Computed values

Crystal & Symmetry & Functional & Volume per atom [Å3/atom] & measured \\
\hline
CoB & Cmcm & r2SCAN & 7.6 & CoB (Pnma): volume = 7.86 Å³/atom (diffraction) \\